Computed values

With OFR2, we obtain for ZrNbMo4 intermetallic (P-3m1) a density of states within about 0.2 eV of the Fermi level of 0.667 states/eV per atom. Calculations on AlNbO4 (aluminum niobium oxide) (I-4m2) with AM05 yield a calculated smallest direct gap of 1.781 eV. Calculations on HfMoGe (Pnma) with SevenNet-0 (machine-learned potential) (remark: without LO-TO splitting) yield a highest zone-center phonon frequency of 239 cm⁻¹. Calculations on AgLi4NI2 (Immm) with PET-MAD-S 1.6 (machine-learned potential) yield a volume of 21.2 Å³ per atom. With DFT-r2SCAN, we obtain for Ba4Tl3InP4 (Cm) (remark: doubtful) a static dielectric constant of 16.4. With PET-OMat-S (machine-learned potential), we obtain for Ti2Au2Cu2InAl (P-4m2) a bulk modulus of 125 GPa. With vdW-DF, we obtain for ordered Ge0.5Si0.5O2 (Cmmm) a lowest optical phonon at the zone centre (negative if imaginary) of 150.1 cm⁻¹. Calculations on CaCd2Zn2Te5 (calcium cadmium zinc telluride) (R3m) (uniaxially strained by -0.75% along [0001]) with PET-MAD-S 1.6 (machine-learned potential) yield a volume of 33.9 Å³ per atom. Calculations on MgTiIrIn intermetallic (F-43m) with PET-OMAD-S (machine-learned potential) yield a shear modulus (Hill average) of 34.59 GPa, a Young's modulus (Hill average) of 96.06 GPa, an elastic constant C11 of 159.6 GPa, an elastic constant C12 of 135.8 GPa, an elastic constant C44 of 68.16 GPa and a Poisson's ratio (Hill average) of 0.389. Calculations on Cd2Mn5Te7 (cadmium manganese telluride) (R3m) with MACE-MPA-0 (machine-learned potential) (remark: not the ground state) yield an elastic constant C44 of 10.66 GPa, a Poisson's ratio (Hill average) of 0.355, a longitudinal speed of sound in a polycrystal of 3.421 km/s, a transverse speed of sound in a polycrystal of 1.624 km/s and an elastic Debye temperature of 167.7 K. With r²SCAN+D3(BJ), we obtain for Ga3AlS4F4 (P3m1) a mean electron effective mass of 0.30 electron masses. Calculations on Al2Na2S3Te (C2) with DFT-r2SCAN (remark: doubtful) yield a hole mass (harmonic mean over directions) of 1.736 m_e. With DFT-r2SCAN, we obtain for ordered HgSe0.4Te0.6 (R3m) (at the lattice parameters of Cd5Se2Te3) (remark: without LO-TO splitting) a highest zone-center phonon frequency of 170 cm⁻¹. With DFT-r2SCAN, we obtain for Ti4TaW3Al2 intermetallic (P4mm) a resistivity at 300 K of 39.3 μΩ cm. With DFT-PBEsol, we obtain for BaBeSnO4 (barium beryllium tin oxide) (Cm) a hole mass (harmonic mean over directions) of 2.658 m_e. With DFT-PBEsol, we obtain for Ag3Zn intermetallic (I4/mmm) a resistivity times mean free path, ρλ (in the basal plane) of 8.235 10⁻¹⁶ Ω m² and a resistivity times mean free path, ρλ (along c) of 8.055 10⁻¹⁶ Ω m². With DFT-PBEsol, we obtain for MgCdHg2Te4 (P-42m) (remark: without LO-TO splitting) a highest zone-center phonon frequency of 244 cm⁻¹. Calculations on Nb (Im-3m) (uniaxially strained by -1.5% along [001]) with PET-MAD-S 1.6 (machine-learned potential) yield a volume of 18.2 Å³ per atom. In experiments on unstrained Nb (Im-3m), the volume is 18.56 Å³/atom (diffraction). With DFT-r2SCAN, we obtain for β-Nb2N a density of states within about 0.2 eV of the Fermi level of 0.373 states/eV per atom. With mBEEF, we obtain for Zr4N2AsSb (P-6m2) a density of states within about 0.2 eV of the Fermi level of 0.365 states/eV per atom. Calculations on CsBrCl2 (R-3m) with vdW-DF2 yield a volume of 35.1 Å³ per atom. Calculations on ordered CdS0.6Te0.4 (R3m) with HISS+SOC yield a calculated band gap of 0.66 eV. Experiment gives CdS0.6Te0.4 (alloy) an optical gap of 1.54 eV (film, direct allowed transition, Tauc plot). Calculations on Hf8Fe3Ni (P422) with PET-OMat-S (machine-learned potential) yield an elastic constant C44 of 19.89 GPa, a Poisson's ratio (Hill average) of 0.406, a longitudinal speed of sound in a polycrystal of 3.566 km/s, a transverse speed of sound in a polycrystal of 1.422 km/s and an elastic Debye temperature of 182.4 K. With DFT (LDA), we obtain for LiScAgAl intermetallic (F-43m) (remark: without LO-TO splitting) a highest zone-center phonon frequency of 382 cm⁻¹.